Simulation summary

| Crystal | Symmetry | Method | Remark | Formation energy [eV/atom] | measured |
|---|---|---|---|---|---|
| rhombohedral As2BGa | R3m | LAK | - | 0.0 | - |
| orthorhombic C4Hf3Zr | Pmmm | r²SCAN | - | -1.2 | - |
| tetragonal Cd2HgSSe2 | I-4m2 | PBEsol+D3 | - | -0.5 | - |
| W7Ta | P-4m2 | PET-MAD-S 1.6 (machine-learned potential) | - | 0.1 | - |
| tetragonal Al5PtTa2 | P4/mmm | PW91 | doubtful: it includes the strain energy of another functional's geometry | -0.3 | - |
| TiO2-II | Pbcn | r²SCAN | - | -3.4 | TiO2 (rutile, P42/mnm): formation enthalpy -218 kcal/mol, or -3.151 eV/atom (298 K) |
| Mg3PbS4 | Pm-3m | LAK | - | -1.2 | - |
| trigonal N2SiTa | P3m1 | GGA-PBEsol | - | -0.8 | - |
| tetragonal Cd2MgS3 | I-4m2 | PET-OMAD-S (machine-learned potential) | - | -0.9 | - |
| alpha-ThSi2-type calcium disilicide | - | GGA-PBEsol | - | -0.4 | CaSi2 (C12, R-3m): formation enthalpy -0.522 eV/atom (298 K) |
| cubic GeHfNi | F-43m | GGA-PBEsol | - | -0.8 | - |
| tetragonal Al2PtRh | P4/mmm | MACE-MPA-0 (machine-learned potential) | - | -1.0 | - |
| Al4PAs3 | R3m | PBE+D3 | - | -0.5 | - |
| hexagonal AuGeSc | P63mc | GGA-PBEsol | - | -0.8 | - |
| trigonal CNNbTa | P3m1 | DFT-LDA | - | -0.6 | - |
| HfWC | P3m1 | r²SCAN | - | -0.5 | - |
| cubic Pb3ScSe4 | Pm-3m | GGA-PBE | - | -0.7 | - |
| collapsed tetragonal Ca122 | - | GGA-PBEsol | - | -0.6 | - |
| rhombohedral dibarium nitride (Ba2N) | R-3m | GGA-PBEsol | - | -0.5 | - |
| trigonal BePbSe3Sn | P3m1 | PET-OMAD-S (machine-learned potential) | - | -0.4 | - |
| hexagonal N4Ti3Zr | P-6m2 | optB88-vdW | - | -1.8 | - |
| rhombohedral Al2AsP | R-3m | PET-OMat-S (machine-learned potential) | - | -0.3 | - |
| trigonal AgCuTi | P3m1 | optB88-vdW | - | 0.1 | - |
| tetragonal AlCoRhTa | P4mm | MACE-MPA-0 (machine-learned potential) | - | -0.6 | - |
| rhombohedral CdPb3Te4 | R-3m | GGA-PBE | doubtful: it includes the strain energy of another functional's geometry | -0.4 | - |
| gamma-titanium aluminide | P4/mmm | GGA-PBEsol | - | -0.4 | formation enthalpy -72.7 kJ/mol, or -0.377 eV per atom |
| trigonal GaInN2 | P3m1 | rSCAN | doubtful: it includes the strain energy of another functional's geometry | -0.3 | - |
| CsHgBr3 | Pm-3m | SCAN | - | -1.2 | - |
| cubic ClCs4I3 | Im-3m | GGA-PBE | - | -2.0 | - |
| rhombohedral IPSr2 | R-3m | DFT-LDA | - | -1.6 | - |
| cubic Se3Sr4Te | Pm-3m | GGA-PBEsol | - | -2.0 | - |
| SnSi5 | I-4m2 | LAK | - | 0.1 | - |